Computed values

Task: estimate the PBE+U result for Pb2ZrMnO6 (P4mm).
Answer: V/N 13.6 A^3/atom

Task: estimate the SevenNet-0 (machine-learned potential) result for HfSi5N8 (Pm).
Answer: V/N 11.6 A^3/atom

Q: What does GGA-PBEsol give for ordered In0.75Ga0.25P (I422, no. 97)?
A: The V/N is 19.3 A^3/atom.

Task: estimate the PW91 result for MgPbS5Zn3 (R3m, no. 160).
Answer: V/N 23.7 A^3/atom

Task: estimate the GGA-PBE result for HfO8TiZr2 (Cm, no. 8) (uniaxial strain ε = +0.75% along [100]).
Answer: V/N 13.8 A^3/atom

Q: What does MACE-MPA-0 (machine-learned potential) give for wurtzite AlSb (P63mc, no. 186) ((0001) in-plane biaxial strain of +1.2%)?
A: The V/N is 30.4 A^3/atom.
Experimentally, unstrained AlSb (F-43m) has a volume of 28.86 Å³/atom (diffraction).

Task: estimate the vdW-DF2 result for cubic BaO3Zr (uniaxial strain ε = +1.6% along [111]).
Answer: V/N 16.1 A^3/atom
When unstrained BaO3Zr (Pm-3m) is measured, the volume is 14.73 Å³/atom (diffraction).

Task: estimate the GGA-PBEsol result for Al2GaInO6 (R3, no. 146) (under 2 GPa pressure).
Answer: V/N 9.7 A^3/atom

Q: What does GGA-PBEsol give for CuH2InO2 (C2, no. 5) (under 12 GPa pressure)?
A: The V/N is 9.3 A^3/atom.

Q: What does MACE-MPA-0 (machine-learned potential) give for HfMoO6Ti (P3m1, no. 156)?
A: The V/N is 10.4 A^3/atom.

Q: What does PET-OMat-S (machine-learned potential) give for NbO5Ta (C2/m, no. 12) (under 2 GPa pressure)?
A: The V/N is 14.2 A^3/atom.

Task: estimate the PET-OMAD-S+D3(BJ) (machine-learned potential) result for ordered AlSe0.5S0.5 (R3m, no. 160).
Answer: V/N 21.8 A^3/atom

Q: What does BLYP give for CuLaOSe (P4/nmm, no. 129)?
A: The V/N is 19.6 A^3/atom.
In the lab, it shows a volume of 18.19 Å³/atom (diffraction).

Task: estimate the MACE-MPA-0 (machine-learned potential) result for BiGeS4Sb (I-4m2, no. 119) (under 2 GPa pressure).
Answer: V/N 23.3 A^3/atom

Q: What does PET-OMAD-S (machine-learned potential) give for cadmoselite (CdSe) ((0001) in-plane biaxial strain of +2.4%)?
A: The V/N is 28.9 A^3/atom.
As measured, unstrained CdSe (P63mc) has a volume of 28.05 Å³/atom (diffraction).

Q: What does GGA-PBEsol give for Ga4N3Sb (P3m1, no. 156) (under 2 GPa pressure)?
A: The V/N is 14.6 A^3/atom.